Computed values

PBEsol run on KNaLi2Te2 (P4mm) finished: theoretical smallest direct gap = 2.034 eV
HSE06 run on CdMg3SeTe3 (P3m1) finished: V/N = 32 Å^3/atom
PBEsol run on HfGe (P63/mmc), started as NiAs type finished: phonon-limited in-plane resistivity ρab at 300 K = 27.16 uOhm cm, ρph(300 K) along c = 22.12 uOhm cm, electron-phonon coupling parameter = 0.265, mean free path of electrons at 300 K = 10.63 nm [experiment: HfGe (Pnma): resistivity = 160 μΩ cm (polycrystal, 293 K, four-probe)]
MS-PBEl run on CaCo2Si2N (I4/mmm) finished: heat of formation = -0.6 eV per atom
PBEsol run on TiPt2Ag (I4/mmm) finished: lowest optical phonon frequency at Γ (imaginary shown as negative) = 119.1 cm⁻¹, phonon-limited in-plane resistivity ρab at 300 K = 12.74 uOhm cm, ρph(300 K) along c = 6.195 uOhm cm, electron-phonon coupling parameter = 0.163, mean free path of electrons at 300 K = 14.09 nm
PBEsol run on Te2SeSO8 (Cm) finished: V/N = 15 Å^3/atom
PBEsol run on Pb3WO6 (C2/m) finished: CBM effective mass = 0.54 mₑ
PET-OMat-S (machine-learned potential) run on Ti2ZnSn (I-4m2) finished: V/N = 18 Å^3/atom